DFT results

DFT-PBEsol gives a (11-20)-oriented surface of copper iron selenide (CuFeSe2) (#156) (3.9 Å film) a D(E) averaged from about 0.2 eV below to about 0.2 eV above E_F of 1.003 states/eV per atom, a spin polarization near the Fermi level of 1.17 % and a maximum site-projected spin moment of 2.780 μB.

DFT-PBEsol gives the (10-11) surface of GaAlO3 (R-3) (12.1 Å film) an ionization potential (IP) of 7.09 eV.

PET-OMat-S (machine-learned potential) predicts that the (11-20) surface of PtCoO2 (R-3m) (4.2 Å film) has a surface energy γ of 1.40 J/m^2.

DFT-PBEsol gives a neutral Se vacancy in ordered CdTe0.5Se0.5 (#115) (32-atom cell, from the pure elements) (remark: doubtful: it includes the strain energy of another functional's geometry) a formation enthalpy of 2.87 eV.

DFT-PBE predicts that a (010)-oriented surface of aluminum gallium antimonide (Al5GaSb6) (#8) (6.6 Å film) has an ionization potential (IP) of 4.82 eV.

PBE+D3 predicts that ordered Sn0.5Ge0.5O2 (#65) (remark: doubtful: it includes the strain energy of another functional's geometry) has a formation energy per atom of -1.55 eV atom⁻¹.

PET-OMAD-S (machine-learned potential) predicts that chalcopyrite CuGaTe2 (I-42d) has a formation energy per atom of -0.22 eV atom⁻¹. In experiments on it, the formation enthalpy is -0.4358 eV/atom.

DFT-PBE gives LaZnO2 (P4/mmm) a D(E) averaged from about 0.4 eV below to about 0.4 eV above E_F of 0.255 states/eV per atom.

DFT (LDA) predicts that a sheet of Hf4SeS7 has an ionization potential (IP) of 6.31 eV.

PBE+D3(BJ) gives W3S4Se2 (#8) a direction-averaged hole mass m_h (harmonic mean) of 0.682 m_e.

HSE06@PBE predicts that GeSiO4 (Pmn21) has a calculated band gap of 4.72 eV.

MACE-MPA-0 (machine-learned potential) gives Li2CO3 (C2/m) a cell volume per atom of 9.5 Å^3/atom. As measured, Li2CO3 (C2/c) has a volume of 9.74 Å³/atom (diffraction).

DFT-PBE predicts that the (110) surface of B2 NiAl (Pm-3m) (6.1 Å film) has a surface energy γ of 1.57 J/m^2.

SevenNet-l3i5 (machine-learned potential) predicts that ordered Sn0.3125Ge0.6875 (#6) has a cell volume per atom of 27.4 Å^3/atom.

DFT-PBEsol gives the (001) surface of MnP-type NiSi (Pnma) (13.8 Å film) an average nearest-neighbor distance of 2.259 Å, a distance between the top and bottom atomic planes of the slab of 12.30 Å and a minimum distance between any two atoms of 2.223 Å.

DFT (LDA) predicts that ordered Cd0.5Hg0.5Te(11-20) surface (#156) (9.1 Å film) has a calculated min. direct gap of 1.148 eV.

DFT-PBEsol predicts that substitutional Hf on the Ge site in Ge3N4 (#220) (1 in 12) has a lattice constant a of 6.873 Å, a doped-site bond distance d_avg, averaged over the 4 nearest neighbours of 2.025 Å and a ΔV/V (per-atom volumes) of 2.766 %.

PET-OMAD-S (machine-learned potential) gives Cd2P3I (#15) a cell volume per atom of 23.3 Å^3/atom. As measured, Cd2P3I (Cc) has a volume of 23.74 Å³/atom (diffraction).

PBE+D3 gives D03 Mg3La(110) surface (10.5 Å film) a D(E) averaged from about 0.2 eV below to about 0.2 eV above E_F of 0.715 states/eV per atom.

DFT-PBEsol gives Cu substituting for Zn (site 2 of 2) in MgCdZn2O4 (Cm) (1 in 8) (remark: doubtful: it includes the strain energy of another functional's geometry) a ΔE_sub of 2.67 eV.

MEAM (force field) gives a (001)-oriented surface of Ni-Al compound NiAl2 (#71) (16.0 Å film) a surface energy γ of 1.12 J/m^2.

DFT-PBE gives a (0001)-oriented surface of Ru-Ga compound Ru3Ga (#194) (4.4 Å film) a surface energy γ of 1.62 J/m^2.

MACE-MPA-0+D3(BJ) (machine-learned potential) predicts that a neutral S-on-Cl antisite in demicheleite-(Cl) (BiSCl) (24-atom cell, from the pure elements) (remark: doubtful: it relaxed to a cell whose proportions differ from the given one's by over 8%) has a formation enthalpy of 1.80 eV.

DFT-HSE06 gives MgHg2STe2(11-20) surface (#156) (8.9 Å film) an EA of 4.05 eV.